DFT results

With r²SCAN+rVV10, we obtain for PbPtS₄ (P-3m1) (remark: doubtful: it relaxed to a cell whose proportions differ from the given one's by over 8%; without LO-TO splitting) a highest phonon wavenumber at q = 0 (without LO–TO splitting) of 324 cm⁻¹. Calculations on MgSnO2 (Imma) (+1.5% uniaxial strain along [010], other dimensions held) with LDA yield an elastic strain energy of 2.558 meV per atom and a σ_uniaxial (tensile > 0) of 3.359 GPa. Calculations on GeSi3 (P-6m2) (-0.75% biaxial strain in the (11-20) plane) with GFN1-xTB (tight binding) yield an elastic strain energy of 1.305 meV per atom and a mean in-plane normal stress in the tension-positive convention of -1.231 GPa. Calculations on TiGeO₄ (Pnc2) with MACE-MPA-0 (machine-learned potential) yield a V/N of 10.0 Å³ per atom. With PBE+U, we obtain for Pb₂MnV₆O₁₈ (R3) a maximum atom-resolved spin moment of 4.540 Bohr magnetons. With GGA-PBE, we obtain for Ba2MgF6 (P-3m1) a ρ of 4.403 g/cm^3, a ⟨d_NN⟩ of 2.370 Å, a cell parameter a of 4.287 Å, a c lattice constant of 9.784 Å and an average distance from the Ba site to its 8 nearest neighbors of 2.679 Å. With GGA-PBE, we obtain for HfTiO4 (P21/m) (on the lattice of HfZrO4) (remark: doubtful) an electron band mass of 3.88 mₑ. With SevenNet-l3i5 (machine-learned potential), we obtain for RhCoPd2 (C2/m) (remark: without LO-TO splitting) a highest phonon wavenumber at q = 0 (without LO–TO splitting) of 236 cm⁻¹. With MACE-MPA-0 (machine-learned potential), we obtain for Ta₅NbN₆ (R3) (remark: doubtful: it relaxed to a cell whose proportions differ from the given one's by over 8%) a lowest zone-center optical phonon frequency (negative if imaginary) of -72.56 cm⁻¹. With GGA-PBEsol, we obtain for SiC (Pmma) a V/N of 10.6 Å³ per atom. When SiC (R3m) is measured, the volume is 10.35 Å³/atom (diffraction). With MEAM (force field), we obtain for hcp Ti (-1.6% biaxial strain in the (10-10) plane) a V/N of 17.3 Å³ per atom. As measured, unstrained Ti (P63/mmc) has a volume of 17.66 Å³/atom (diffraction). With GGA-PBE, we obtain for CdHgSSe (P3m1) (+1.5% uniaxial strain along [11-20], other dimensions held) a ⟨d_NN⟩ of 2.633 Å, a smallest first-neighbour distance of selenium of 2.693 Å and a d_max from Se to its first coordination shell of 2.714 Å. With GGA-PBE, we obtain for ordered InTe₀.₅S₀.₅ (Fmmm) (remark: without LO-TO splitting) a highest phonon wavenumber at q = 0 (without LO–TO splitting) of 296 cm⁻¹. With r²SCAN, we obtain for Zr₃Nb₂Cr₃N₈ (Pm) (remark: doubtful: it includes the strain energy of another functional's geometry) a formation energy from the elements of -1.26 eV/atom. Calculations on Sr2TiRuO6 (P4/mmm) with LDA yield a V/N of 11.5 Å³ per atom. Calculations on a freestanding sheet of ZrSe₂ (+6% uniaxial strain in its plane, at right angles to a shortest lattice vector, other dimensions held) with GGA-PBEsol yield a ⟨d_NN⟩ of 2.684 Å, a vertical height h between the lowest and highest atoms of 3.054 Å, a smallest first-neighbour distance of zirconium of 2.684 Å and a d_max from Zr to its first coordination shell of 2.731 Å.